DFT results

When Pt2S3Te (P-1) (at 0.5 GPa) is calculated with DFT (PBEsol), the lattice constant a is 6.132 Å, the lattice constant b is 6.299 Å, the lattice constant c is 7.348 Å, the density is 8.700 g/cm³, the mean distance to the nearest neighbour is 2.425 Å and the shortest distance from Pt to its first shell of neighbours is 2.375 Å. We ran r2SCAN+D3(BJ) on Se (C2/c) (+0.5% biaxial strain in the (001) plane) and found that its lattice constant a is 20.41 Å, its lattice constant b is 10.32 Å, its lattice constant c is 9.129 Å, its density is 4.433 g/cm³, its mean distance to the nearest neighbour is 2.347 Å and its shortest distance from Se to its first shell of neighbours is 2.338 Å. In experiments on unstrained Se (grey, P3121), the density is 4810 kg/m³, or 4.81 g/cm³. When Ba2SnPbO6 (P4/mmm) is calculated with r2SCAN meta-GGA, the lattice constant a is 4.210 Å, the lattice constant c is 8.433 Å, the density is 7.740 g/cm³ and the mean distance to the nearest neighbour is 2.252 Å. We ran r2SCAN meta-GGA on Ni3In (P63/mmc) (-2.4% uniaxial strain along [0001]) and found that its lattice constant a is 5.329 Å, its lattice constant c is 4.084 Å, its density is 9.619 g/cm³, its mean distance to the nearest neighbour is 2.516 Å, its shortest distance from Ni to its first shell of neighbours is 2.480 Å and its longest distance from Ni to its first shell of neighbours is 2.848 Å. Experiment gives unstrained Ni3In (Ni3Sn type, P63/mmc) a = 5.32 Å. We ran HSE06 hybrid DFT on CuAuAl2Se4 (I-4) and found that its lattice constant a is 5.756 Å, its lattice constant c is 11.12 Å, its density is 5.680 g/cm³, its mean distance to the nearest neighbour is 2.433 Å, its shortest distance from Au to its first shell of neighbours is 2.604 Å and its longest distance from Au to its first shell of neighbours is 2.604 Å. We ran r2SCAN meta-GGA on TiRh (P4/mmm) (-3% uniaxial strain along [001]) and found that its lattice constant a is 2.989 Å, its lattice constant c is 3.292 Å, its density is 8.511 g/cm³, its mean distance to the nearest neighbour is 2.679 Å, its shortest distance from Rh to its first shell of neighbours is 2.679 Å and its longest distance from Rh to its first shell of neighbours is 2.989 Å. Experimentally, unstrained TiRh (phase not stated) has a density of 8.31 g/cm³. Experimentally, unstrained TiRh (tetragonally distorted CsCl type, P4/mmm) has a = 2.95, c = 3.36 Å. When Na6CdSn2 (C2/m) (at 4 GPa) is calculated with r2SCAN meta-GGA, the lattice constant a is 9.698 Å, the lattice constant b is 5.250 Å, the lattice constant c is 8.677 Å, the density is 3.676 g/cm³, the mean distance to the nearest neighbour is 2.933 Å and the shortest distance from Na to its first shell of neighbours is 3.021 Å. When Sc3InO (Pm-3m) is calculated with r2SCAN meta-GGA, the lattice constant a is 4.443 Å, the density is 5.029 g/cm³, the mean distance to the nearest neighbour is 2.406 Å, the shortest distance from O to its first shell of neighbours is 2.222 Å and the longest distance from O to its first shell of neighbours is 2.222 Å. We ran r2SCAN meta-GGA on copper zinc silicide (Cu2ZnSi2) (C2/m, no. 12) (-1% isotropic strain within the (001) plane) and found that its lattice constant a is 5.095 Å, its lattice constant b is 6.332 Å, its lattice constant c is 4.626 Å, its density is 5.718 g/cm³, its mean distance to the nearest neighbour is 2.388 Å and its shortest distance from Cu to its first shell of neighbours is 2.359 Å. When intermetallic Cu3IrIn8 (Pm-3m, no. 221) is calculated with r2SCAN meta-GGA, the lattice constant a is 6.315 Å, the density is 8.582 g/cm³ and the mean distance to the nearest neighbour is 2.734 Å. When barium silver manganese sulfide (BaAg2MnS4) (I222, no. 23) is calculated with DFT (PBEsol), the lattice constant a is 6.087 Å, the lattice constant b is 7.118 Å, the lattice constant c is 7.953 Å, the density is 5.168 g/cm³, the mean distance to the nearest neighbour is 2.381 Å and the shortest distance from S to its first shell of neighbours is 2.196 Å. We ran r2SCAN meta-GGA on HfSn3O8 (P2) (at 6 GPa) and found that its lattice constant a is 4.764 Å, its lattice constant b is 5.664 Å, its lattice constant c is 5.179 Å, its density is 7.874 g/cm³, its mean distance to the nearest neighbour is 2.015 Å and its shortest distance from Sn to its first shell of neighbours is 2.005 Å. When barium lead titanium oxide (BaPbTi2O6) (Amm2, no. 38) (at p = 20 GPa) is calculated with DFT (PBEsol), the lattice constant a is 7.657 Å, the lattice constant b is 5.421 Å, the lattice constant c is 5.421 Å, the density is 7.916 g/cm³, the mean distance to the nearest neighbour is 2.069 Å and the shortest distance from Ti to its first shell of neighbours is 1.895 Å. When intermetallic Pt2PdNi3 (P3m1, no. 156) is calculated with r2SCAN meta-GGA, the lattice constant a is 2.691 Å, the lattice constant c is 12.71 Å, the density is 14.01 g/cm³ and the mean distance to the nearest neighbour is 2.544 Å. We ran r2SCAN+rVV10 on CrMn2I6 (C2/m) and found that its lattice constant a is 7.250 Å, its lattice constant b is 4.054 Å, its lattice constant c is 20.54 Å, its density is 5.084 g/cm³, its mean distance to the nearest neighbour is 2.851 Å and its β of the conventional cell is 91.94 °. We ran r2SCAN meta-GGA on Zr4BN3 (Pm-3m, no. 221) (at p = 2 GPa) and found that its lattice constant a is 4.643 Å, its density is 6.930 g/cm³, its mean distance to the nearest neighbour is 2.322 Å, its shortest distance from N to its first shell of neighbours is 2.322 Å, its longest distance from N to its first shell of neighbours is 2.322 Å and its change in volume is -0.835 %. When aluminum gallium nitride (AlGaN2) (P3m1, no. 156) (uniaxial strain ε = -1.2% along [0001]) is calculated with DFT (PBEsol), the lattice constant a is 3.154 Å, the lattice constant c is 5.035 Å, the density is 4.775 g/cm³, the mean distance to the nearest neighbour is 1.903 Å, the shortest distance from N to its first shell of neighbours is 1.889 Å and the longest distance from N to its first shell of neighbours is 1.950 Å. When francium bismuth antimonide (Fr9Bi2Sb) (Immm, no. 71) (-0.75% isotropic strain within the (010) plane) is calculated with HSE06 hybrid DFT, the lattice constant a is 6.713 Å, the lattice constant b is 9.697 Å, the lattice constant c is 20.16 Å, the density is 6.446 g/cm³, the mean distance to the nearest neighbour is 4.106 Å and the shortest distance from Fr to its first shell of neighbours is 4.076 Å. We ran r2SCAN meta-GGA on IrAuS4 (P2/m) and found that its lattice constant a is 4.545 Å, its lattice constant b is 3.564 Å, its lattice constant c is 7.018 Å, its density is 7.560 g/cm³, its mean distance to the nearest neighbour is 2.292 Å and its β of the conventional cell is 91.57 °. When intermetallic Co3PtNi2 (I41/amd, no. 141) (+2.4% isotropic strain within the (001) plane) is calculated with DFT (PBEsol), the lattice constant a is 3.671 Å, the lattice constant c is 20.42 Å, the density is 11.81 g/cm³, the mean distance to the nearest neighbour is 2.468 Å, the shortest distance from Pt to its first shell of neighbours is 2.536 Å and the longest distance from Pt to its first shell of neighbours is 2.596 Å. When intermetallic Co3Ga2Al (P4/mmm, no. 123) is calculated with r2SCAN meta-GGA, the lattice constant a is 2.839 Å, the lattice constant c is 8.494 Å, the density is 8.327 g/cm³ and the mean distance to the nearest neighbour is 2.455 Å. We ran DFT (PBEsol) on neptunium silicide (NpSi2) (C2/c, no. 15) (uniaxial strain ε = +1.2% along [010]) and found that its lattice constant a is 5.493 Å, its lattice constant b is 5.547 Å, its lattice constant c is 7.489 Å, its density is 9.143 g/cm³, its mean distance to the nearest neighbour is 2.506 Å and its shortest distance from Np to its first shell of neighbours is 2.968 Å. In the lab, unstrained NpSi2 (tetragonal, C_c (ThSi2 type), I41/amd) shows a density of 9.03 g/cm³ (calculated from lattice constants, X-ray). We ran DFT (PBEsol) on uranium copper silicide (UCu2Si2) (I4/mmm, no. 139) and found that its lattice constant a is 3.900 Å, its lattice constant c is 9.941 Å, its density is 9.253 g/cm³ and its mean distance to the nearest neighbour is 2.472 Å. When it is measured, a = 3.984, c = 9.946 Å (ThCr2Si2 type). We ran rev-vdW-DF2 on Ge4SSe2Te (Pm, no. 6) and found that its lattice constant a is 4.455 Å, its lattice constant b is 3.920 Å, its lattice constant c is 11.12 Å, its density is 5.202 g/cm³, its mean distance to the nearest neighbour is 2.556 Å and its β of the conventional cell is 90.49 °. We ran r2SCAN+D3(BJ) on CF4 (C2/c, no. 15) and found that its lattice constant a is 8.354 Å, its lattice constant b is 4.213 Å, its lattice constant c is 8.261 Å, its density is 2.312 g/cm³, its mean distance to the nearest neighbour is 1.324 Å and its β of the conventional cell is 119.6 °. In the lab, CF4 (C2/c) shows a = 8.435, b = 4.32, c = 8.48 Å (diffraction, on the paper's own axes). When Cd3Zn2Se3Te2 (R3m, no. 160) (at p = 1 GPa) is calculated with r2SCAN meta-GGA, the lattice constant a is 3.988 Å, the lattice constant c is 49.92 Å, the density is 6.956 g/cm³, the mean distance to the nearest neighbour is 2.806 Å, the shortest distance from Cd to its first shell of neighbours is 2.813 Å and the longest distance from Cd to its first shell of neighbours is 2.989 Å. We ran HSE06 hybrid DFT on BaTl2Se2O8 (R-3m, no. 166) and found that its lattice constant a is 5.930 Å, its lattice constant c is 22.81 Å, its density is 5.966 g/cm³ and its mean distance to the nearest neighbour is 1.903 Å. We ran r2SCAN+rVV10 on NbMoSeTe3 (P-6m2) and found that its lattice constant a is 3.560 Å, its lattice constant c is 27.48 Å, its density is 7.165 g/cm³, its mean distance to the nearest neighbour is 2.713 Å, its shortest distance from Nb to its first shell of neighbours is 2.624 Å and its longest distance from Nb to its first shell of neighbours is 2.780 Å. We ran r2SCAN meta-GGA on intermetallic ZrScFe7 (Cm, no. 8) and found that its lattice constant a is 4.835 Å, its lattice constant b is 8.454 Å, its lattice constant c is 6.348 Å, its density is 6.994 g/cm³, its mean distance to the nearest neighbour is 2.544 Å and its β of the conventional cell is 105.3 °. We ran r2SCAN+rVV10 on Sn3Si3C4Ge2 (P3m1) (at 1 GPa) and found that its lattice constant a is 3.349 Å, its lattice constant c is 20.43 Å, its density is 5.305 g/cm³, its mean distance to the nearest neighbour is 2.060 Å, its shortest distance from Sn to its first shell of neighbours is 2.082 Å and its longest distance from Sn to its first shell of neighbours is 2.257 Å. We ran DFT (PBEsol) on cobalt germanide (Co2Ge) (Pnma, no. 62) (uniaxial strain ε = -1.6% along [010]) and found that its lattice constant a is 4.970 Å, its lattice constant b is 3.710 Å, its lattice constant c is 7.175 Å, its density is 9.564 g/cm³, its mean distance to the nearest neighbour is 2.332 Å and its shortest distance from Ge to its first shell of neighbours is 2.316 Å. Measurements on Co2Ge (orthorhombic Co2Si-type, Pnma) find a = 5.02, b = 3.82, c = 7.26 Å (XRD, on the paper's own axes). Measurements on unstrained Co2Ge (hexagonal, P63/mmc) find a density of 8.91 g/cm³. We ran r2SCAN meta-GGA on intermetallic IrPd2 (I4/mmm, no. 139) (at p = 4 GPa) and found that its lattice constant a is 2.742 Å, its lattice constant c is 11.54 Å, its density is 15.50 g/cm³, its mean distance to the nearest neighbour is 2.708 Å, its shortest distance from Ir to its first shell of neighbours is 2.708 Å and its longest distance from Ir to its first shell of neighbours is 2.742 Å.